Simulation summary

| compound | symmetry | method | V/N [Å3/atom] | expt. |
|---|---|---|---|---|
| FeOs3 | P63/mmc | r²SCAN | 13.3 | - |
| KBaNbO4 | P4/nmm | r²SCAN | 15.8 | - |
| H1 K3 Te1 | Pm-3m | r²SCAN | 30.4 | - |
| LiCuS4 | Pna21 | r²SCAN | 17.0 | - |
| V2ReAl2Si4 | C222 | GGA-PBEsol | 13.1 | - |
| MgRh2H2 | I4/mmm | r²SCAN | 9.6 | - |
| PdRhO2 | R-3m | r²SCAN+rVV10 | 11.9 | - |
| zinc telluride | P42/mnm | r²SCAN+rVV10 | 29.6 | ZnTe (F-43m): volume 28.22 Å³/atom (diffraction) |